tetragonal Au2Fe [I4/mmm, #139]
functional: DFT (r2SCAN)
calculated band gap with SOC: 0.00 eV

tetragonal RuTaSc [I4/mmm, #139]
functional: DFT (r2SCAN)
C_abs/V of a small sphere in water (400–700 nm): 9.8 μm²/μm³
C_abs/V of a small sphere in water (700–1350 nm): 3.6 μm²/μm³

MgAl2S4 [I-4]
functional: hybrid DFT (HSE06)
calculated VBM–CBM gap: 4.44 eV
measured: MgAl2S4 (Pnma): band gap 4.14 eV (single crystal, 300 K, optical energy gap)

orthorhombic CrY2S4 [Pca2_1, #29]
functional: DFT (r2SCAN)
bulk modulus B0: 75 GPa

orthorhombic Mg2LaCa2 [Cmcm, #63]
functional: DFT (r2SCAN)
formation energy per atom: -0.04 eV atom⁻¹

monoclinic ordered Sr0.5Ca0.5CO3 [C2/c, #15]
functional: r2SCAN shifted to the HSE06 gap
n∞: 1.63
ε_inf: 2.66
refractive index at 589 nm: 1.65
static electronic birefringence: 0.163
Δn at 589 nm: 0.170
Abbe's number: 67

type III GdKP4O12
functional: DFT (r2SCAN)
G: 38.4 GPa
elastic modulus: 92.7 GPa
Poisson coefficient: 0.21
D_calc: 3.53 g/cm3
bulk modulus B: 51.9 GPa
universal anisotropy index (5G_V/GR + KV/KR − 6): 0.35

triclinic C13H8ClF2NO [P-1, #2]
functional: r2SCAN+rVV10 shifted to the HSE06 gap
refractive index at 589 nm in a direction 35° from the b axis: 1.54
index of refraction at 34° to the a-axis for a wavelength of 589 nm: 1.99
RI at 589 nm (5° from the c axis): 2.04

BiSb11 [Cm]
functional: hybrid DFT (HSE06)
calculated band gap with SOC: 0.00 eV

rocksalt cesium hydride
functional: r2SCAN+rVV10
electron density-of-states effective mass: 1.2 m0
Nc at 300 K: 3.2e+19 per cm³
energy separation to the next conduction band: 2.53 eV
valence-band hole effective mass: 0.77 m0
density of states effective mass of holes: 1.9 m0
NV (300 K): 6.5e+19 per cm³

rhombohedral ZnAu2Y4 [R-3m, #166]
functional: DFT (r2SCAN)
nearest-neighbour Y–Au distance: 3.03 Å
nearest-neighbour Y–Zn distance: 3.08 Å

CuGa2(SeO3)4 [P21/c]
functional: r2SCAN+U+rVV10
formation energy per atom: -1.22 eV atom⁻¹

ScHfGe2 [Amm2]
functional: DFT (r2SCAN)
avg. Bader charge (Sc): 1.47 e
avg. Bader charge (Hf): 1.38 e
avg. Bader charge (Ge): -1.42 e

hexagonal Mo3Ni2O8 [P6_3mc, #186]
functional: r2SCAN+U
elastic modulus c11: 365 GPa
elastic modulus c12: 143 GPa
elastic modulus c13: 119 GPa
elastic modulus c33: 261 GPa
elastic modulus c44: 28.2 GPa

cubic GaFeV6 [Pm-3, #200]
functional: DFT (r2SCAN)
spectral reflectance R(λ) at 450 nm: 58 %
spectral reflectance R(λ) at 550 nm: 64 %
spectral reflectance R(λ) at 633 nm: 66 %
spectral reflectance R(λ) at 650 nm: 67 %

orthorhombic ordered Hf0.5Ti0.5TaB2 [Pmm2, #25]
functional: DFT (r2SCAN)
bulk modulus B0: 248 GPa

hexagonal AlTi4PN2 [P-6m2, #187]
functional: DFT (r2SCAN)
spectral reflectance R(λ) at 450 nm: 55 %
spectral reflectance R(λ) at 550 nm: 54 %
spectral reflectance R(λ) at 633 nm: 52 %
spectral reflectance R(λ) at 650 nm: 51 %

monoclinic Sn2Ca2As3 [C2/m, #12]
functional: r2SCAN+rVV10
N_3d(EF) of Ca in states/(eV·Ca atom): 0.078
N_5s(EF) of Sn in states/(eV·Sn atom): 0.099
N_5p(EF) of Sn in states/(eV·Sn atom): 0.20
N_4s(EF) of As in states/(eV·As atom): 0.026
N_4p(EF) of As in states/(eV·As atom): 0.16

Mn3Zn7 [C2/m]
functional: DFT (r2SCAN)
magnetisation μ0M: 0.88 T
spin polarization ratio at the Fermi level: -36 %

orthorhombic BiSnCoLa4 [Cmcm, #63]
functional: DFT (r2SCAN)
Fermi-level density of states g(EF) in the presence of SOC: 0.49 per eV per atom

hexagonal Sn6Nb6Hf [P6/mmm, #191]
functional: DFT (r2SCAN)
remark: metallic, and in good metals electrons carry most of the heat
K/G: 1.51
compressional wave velocity: 5.06 km/s
S-wave velocity VS: 3.00 km/s
average elastic wave velocity vm: 3.32 km/s
θD: 359 K
lower limit of lattice thermal conductivity: 0.81 W m-1 K-1

monoclinic Ca3Ba2Si4 [C2/m, #12]
functional: DFT (r2SCAN)
DOS(EF): 0.31 per eV per atom

monoclinic UNaI4 [C2/m, #12]
functional: r2SCAN+rVV10
electron effective mass m*: 0.92 m0

LuAg2 [I4/mmm]
functional: DFT (r2SCAN)
C_abs/V of a small sphere in water (400–700 nm): 19 μm²/μm³
C_abs/V of a small sphere in water (700–1350 nm): 8.1 μm²/μm³

hexagonal CuPd2 [P6_3/mmc, #194]
functional: DFT (r2SCAN)
unscreened intraband plasma energy: 4.33 eV
lowest of the three principal unscreened plasma energies: 3.49 eV
−Re(ε)/Im(ε) at a wavelength of 633 nm: 0.41
solar energy absorption of an opaque layer: 34 %
T_lum (film thickness 10 nm): 25 %
energy width ΔE of the hyperbolic window: 0.00 eV

YRu2GeP [I4mm]
functional: DFT (r2SCAN)
4d-projected electron count per Y site in the occupied bands: 2.0
Y 4d-band center vs. EF (occupied states): -2.91 eV
4d-projected electron count per Ru site in the occupied bands: 7.4
Ru 4d-band center vs. EF (occupied states): -2.75 eV
4s-projected electron count per Ge site in the occupied bands: 1.3
Ge 4s-band center vs. EF (occupied states): -9.49 eV

orthorhombic Ga2Au7Ag2 [Immm, #71]
functional: DFT (r2SCAN)
G: 24.4 GPa
elastic modulus: 68.6 GPa
Poisson coefficient: 0.41
D_calc: 14.8 g/cm3
bulk modulus B: 121 GPa
universal anisotropy index (5G_V/GR + KV/KR − 6): 1.6

monoclinic lanthanum dititanate [P2_1, #4]
functional: hybrid DFT (HSE06)
calculated min. direct gap: 4.50 eV
calculated band gap with SOC: 4.48 eV
measured: optical gap 4.0 eV

monoclinic MgCeK2S4 [P2/m, #10]
functional: r2SCAN+rVV10
3p-projected electron count per K site in the occupied bands: 6.0
centre of gravity of the occupied K 3p states with respect to the top of the valence band: -12.66 eV
5d-projected electron count per Ce site in the occupied bands: 2.2
4f-projected electron count per Ce site in the occupied bands: 1.0
centre of gravity of the occupied Ce 4f states with respect to the top of the valence band: -0.58 eV
3p-projected electron count per S site in the occupied bands: 4.9

monoclinic ZnY3Te [C2/m, #12]
functional: r2SCAN+rVV10
elastic modulus c46: 5.2 GPa

monoclinic CdCu2Pr2 [C2/m, #12]
functional: DFT (r2SCAN)
wavelength of the dip in reflectivity: 440 nm
R at the reflectance dip: 43 %

tetragonal Al2Zn9Ba [I4_1/amd, #141]
functional: DFT (r2SCAN)
calculated VBM–CBM gap: 0.00 eV